Simulation summary

crystal  space group  system  theory  remark  result  experiment
Al3BiAsSb  P3m1  -  r2SCAN  -  elastic constant C33 116.0 GPa; elastic constant C44 28.83 GPa; Poisson's ratio (Hill average) 0.256; longitudinal speed of sound in a polycrystal 4.562 km/s; transverse speed of sound in a polycrystal 2.614 km/s; elastic Debye temperature 284.6 K  -
VNbSiN  R3m  at 1.5 GPa  PET-MAD-S 1.6 (machine-learned potential)  doubtful: it relaxed to a cell whose proportions differ from the given one's by over 8%  volume 12.1 Å³ per atom  -
PtAuCd₂Ge₂  R3̄m  -  PBE  -  energy of formation -0.18 eV per atom  -
rhombohedral Sb  R3̄m  ε = +1.5% along [112̄0], all other strain components zero  r2SCAN  doubtful  density of states within about 0.2 eV of the Fermi level 0.054 states/eV per atom  -
ordered GeS₀.₁₂₅Se₀.₈₇₅  Pm  uniaxially strained by -2.4% along [010]  rev-vdW-DF2  -  energy relative to the unstrained cell 2.303 meV/atom; uniaxial stress, positive in tension -1.296 GPa  -
SrZrO₃  Pm3̄m  at 5 GPa  PBEsol  -  bulk modulus 186 GPa  SrZrO3 (Pnma) at ambient pressure: bulk modulus 157 GPa (powder, quoted from McKnight et al. and Knight and Bull)
ScAu2  I4/mmm  on the lattice of ScCu2  PBE  -  density of states within about 0.2 eV of the Fermi level 0.287 states/eV per atom; mean Fermi velocity 6.269 10⁵ m/s  -
InBP₂  P4̄m2  under biaxial strain of +3% in the (001) plane, other dimensions fixed  SevenNet-0 (machine-learned potential)  without LO-TO splitting  top optical phonon 612 cm⁻¹  -
GaAl₆As₇  R3m  -  r2SCAN  -  hole mass (harmonic mean over directions) 0.256 m_e  -
TiWSi₄  F222  (001) in-plane biaxial strain of -1.6%  PBEsol  -  lattice constant a 4.579 Å; lattice constant b 8.062 Å; lattice constant c 8.633 Å; density 7.170 g/cm³; mean distance to the nearest neighbour 2.510 Å; shortest distance from Ti to its first shell of neighbours 2.546 Å  -
CuSnO2  P4mm  -  LDA  -  mean Fermi velocity 3.732 10⁵ m/s  -
MgZn2Se3  Imm2  -  LAK  -  hole mass (harmonic mean over directions) 0.409 m_e  -
Fe₄Co₃Ni  P4/mmm  -  PBEsol  -  lattice constant a 2.826 Å; lattice constant c 11.12 Å; density 8.574 g/cm³; mean distance to the nearest neighbour 2.431 Å  -
Li₂O  Fm3̄m  at 3 GPa  GLLB-SC  -  mean electron mass 0.58 electron masses  -
Sc₂O₃  R3̄  -  HSE06  -  calculated band gap 5.94 eV  Sc2O3 (Ia-3): band gap 6.3 eV
Sn₄C₃Ge  R3m  (0001) in-plane biaxial strain of +0.8%  rev-vdW-DF2  -  density of states within about 0.2 eV of the Fermi level 0.195 states/eV per atom  -
GeSi₅  C2/m  uniaxially strained by -1% along [010]  PBEsol  -  lattice constant a 20.17 Å; lattice constant b 3.840 Å; lattice constant c 6.721 Å; density 2.886 g/cm³; mean distance to the nearest neighbour 2.355 Å; shortest distance from Si to its first shell of neighbours 2.345 Å  -
WMoSe₂Te₂  P3m1  -  HSE06  doubtful: the k-points may have missed a band edge, or a crossing of bands  calculated band gap 0.93 eV  -
SbNbO4  Cmmm  -  PBEsol  without LO-TO splitting  top optical phonon 674 cm⁻¹  -
YAlO₃  R3̄c  input structure in space group R3c  PBEsol  -  density 5.394 g/cm³; mean distance to the nearest neighbour 1.959 Å; lattice constant a 5.265 Å; lattice constant c 12.61 Å; shortest distance from Al to another atom 1.893 Å  YAlO3 (perovskite, Pnma): density 5.35 g/cm³ (from unit-cell volume)
Rb2PbO3  Cmcm  -0.8% uniaxial strain along [100]  SevenNet-0 (machine-learned potential)  -  volume 21.3 Å³ per atom  unstrained Rb2PbO3 (Cmc21): volume 20.34 Å³/atom (diffraction)
willemite-II Si₃N₄  -  under biaxial strain of -1.5% in the (001) plane, other dimensions fixed  r2SCAN  -  mean electronic relative permittivity 4.345  unstrained Si3N4 (phase not stated): electronic permittivity 4
CdCl₂  -  nanosheet  PBEsol  -  calculated band gap 3.99 eV  -
AsI₃  R3̄  uniaxially strained by +1% along [11̄00]  r2SCAN+D3(BJ)  -  mean transverse strain -0.109 %  -